Calculated properties

Q: What does rMS-RPBEl give for Na2AcLuS4 (P2/m)?
A: The hole mass (harmonic mean over directions) is 0.729 m_e.

Q: What does DFT-PBEsol give for Rb2TiCl4Br2 (I4/mmm)?
A: The lowest optical phonon at the zone centre (negative if imaginary) is 19.64 cm⁻¹, the mean electronic relative permittivity is 3.698, the long-wavelength refractive index (mean over directions) is 1.923 and the birefringence (extraordinary less ordinary index) is 0.090.

Task: estimate the PET-OMAD-S (machine-learned potential) result for Mg2Y3Sn (P-3m1).
Answer: shear modulus (Hill average) 24.12 GPa, Young's modulus (Hill average) 62.10 GPa, elastic constant C11 98.37 GPa, elastic constant C12 31.78 GPa, elastic constant C13 17.37 GPa and elastic constant C33 108.2 GPa

Q: What does DFT (r2SCAN) give for Ga2Al2N3As (P3m1) (+3% equibiaxial strain in (0001), other strain components zero)?
A: The density of states within about 0.2 eV of the Fermi level is 0.080 states/eV per atom, the energy relative to the unstrained cell is 22.86 meV/atom and the mean in-plane stress, positive in tension is 8.850 GPa.

Q: What does PBEsol+U give for TlCoF6 (R-3)?
A: The density of states within about 0.2 eV of the Fermi level is 0.537 states/eV per atom, the spin polarisation near the Fermi level is -100 % and the largest spin moment on one atom is 3.218 μB.

Q: What does vdW-DF-cx give for germanium disulphide (I-42d) (under uniaxial strain of +2.4% in the [110] direction, other dimensions fixed)?
A: The calculated smallest direct gap is 2.714 eV.

Q: What does DFT (r2SCAN) give for YCuS2 (P3m1)?
A: The lowest optical phonon at the zone centre (negative if imaginary) is 84.54 cm⁻¹.

Q: What does HISS+SOC give for BaAgZn2Ga (Imm2) (at 2 GPa)?
A: The calculated band gap is 0.0 eV.

Task: estimate the TM result for TiRu2In (Fm-3m).
Answer: volume 15 Å³/atom

Q: What does DFT-PBEsol give for Y2CuAgC (P4/mmm)?
A: The lowest optical phonon at the zone centre (negative if imaginary) is 59.34 cm⁻¹.

Task: estimate the r²SCAN+D3(BJ) result for Hf2ZrS4Se2 (P3m1).
Answer: lowest optical phonon at the zone centre (negative if imaginary) 19.25 cm⁻¹

Q: What does DFT (r2SCAN) give for NaLi5Br2I4 (Cmmm)?
A: The mean electronic relative permittivity is 3.481 and the long-wavelength refractive index (mean over directions) is 1.866.

Task: estimate the DFT (LDA) result for Sc2ZnTiO6 (R-3) (remark: doubtful).
Answer: mean electron mass 1.61 m_e

Q: What does DFT-PBEsol give for TaRu2In (Fm-3m)?
A: The bulk modulus is 245 GPa.

Q: What does HISS+SOC give for Sn2Pb2S3Se (Pmmm) (remark: doubtful: the cell and its end members may not have kept one structure)?
A: The energy of mixing from Pb4S3Se and Sn4S3Se in the Pmmm structure is 7.975 meV/atom.

Task: estimate the DFT-PBEsol result for AgCuZnSiSe4 (I-4).
Answer: volume 22 Å³/atom

Task: estimate the DFT-PBEsol result for MgGa2GeO6 (R3) (on the lattice of MgGa2SnO6).
Answer: static permittivity 17

Q: What does r²SCAN+D3(BJ) give for TeSe2 (C2)?
A: The volume is 29 Å³/atom.

Q: What does SevenNet-l3i5 (machine-learned potential) give for Ba2CdWO6 (I4/m) (6 GPa) (remark: without LO-TO splitting)?
A: The top optical phonon is 809 cm-1.
In experiments on Ba2CdWO6 (Fm-3m) at ambient pressure, the highest zone-centre phonon is 845 cm⁻¹ (powder, Raman).

Q: What does PET-MAD-S 1.6 (machine-learned potential) give for KNS3 (R3m)?
A: The energy of formation is -0.1 eV/atom.

Task: estimate the r²SCAN+D3(BJ)-ATM result for Mg2NbN3 (C2/m).
Answer: volume 10 Å³/atom

Task: estimate the TPSSh result for CsCdAs (P4/nmm).
Answer: calculated band gap 0.8 eV

Task: estimate the N12 result for Cd3Hg2S4Te (Imm2).
Answer: lowest optical phonon at the zone centre (negative if imaginary) 27.08 cm⁻¹

Q: What does DFT (LDA) give for H2AsPZrO6 (P3m1)?
A: The volume is 12 Å³/atom.